- CoSn-type RhPb: rev-vdW-DF2 ΔE<sub>f</sub> -0.03 eV per atom [measured: formation enthalpy -33 kJ/mol (high-temperature direct synthesis calorimetry)]
- NaMnF3 (Pnma): revPBE ΔE<sub>f</sub> -2.46 eV per atom
- NaCl-type SrS: BEEF-vdW, with its ensemble's spread ΔE<sub>f</sub> -2.26 eV per atom [measured: formation enthalpy -473 kJ/mol (298 K, thermochemical tables)]
- USi<sub>3</sub> (#221): MACE-MPA-0 (a learned potential that was trained on PBE), at its own relaxed structure and not DFT's ΔE<sub>f</sub> -0.38 eV per atom [measured: formation enthalpy -31.6 kcal/mol (298 K)]
- MnSO<sub>4</sub> (#63): LAK ΔE<sub>f</sub> -1.81 eV per atom [measured: formation enthalpy -1065.3 kJ/mol (298 K)]
- CaTe<sub>2</sub>O<sub>5</sub> (#14): GGA-PBE ΔE<sub>f</sub> -1.63 eV per atom
- KCu<sub>4</sub>AsS<sub>4</sub> (#4): GGA-PBEsol ΔE<sub>f</sub> -0.40 eV per atom
- K<sub>3</sub>Cr<sub>2</sub>P<sub>3</sub>S<sub>12</sub> (#14): PBE+D3 (remark: it relaxed far from the starting structure) ΔE<sub>f</sub> -0.74 eV per atom
- KBO<sub>2</sub> (#167): r2SCAN+D4 ΔE<sub>f</sub> -2.48 eV per atom [measured: formation enthalpy -994.96 kJ/mol (298 K)]
- argyrodite Ag<sub>8</sub>GeS<sub>6</sub>: vdW-DF-cx (remark: it relaxed far from the starting structure) ΔE<sub>f</sub> -0.14 eV per atom [measured: formation enthalpy -310 kJ/mol (298 K, EMF)]
- Heusler Ni<sub>2</sub>NbAl: RPBE ΔE<sub>f</sub> -0.43 eV per atom
- ErAu<sub>2</sub> (#139): GGA-PBE ΔE<sub>f</sub> -0.89 eV per atom
- NaCl-type BaTe: vdW-DF2 ΔE<sub>f</sub> -1.93 eV per atom [measured: formation enthalpy -269.6 kJ/mol, or -1.397 eV/atom]
- SrAl<sub>2</sub>O<sub>4</sub> (#4): GGA-PBEsol ΔE<sub>f</sub> -3.09 eV per atom [measured: formation enthalpy -2325 kJ/mol (298 K, Barin's thermochemical tables)]
- chalcopyrite CuInSe<sub>2</sub> (#122): revPBE ΔE<sub>f</sub> -0.41 eV per atom [measured: formation enthalpy -200 kJ/mol, or -0.52 eV/atom]
- Ba<sub>2</sub>B<sub>10</sub>O<sub>17</sub> (#2): PBE0 (remark: it relaxed far from the starting structure) ΔE<sub>f</sub> -2.69 eV per atom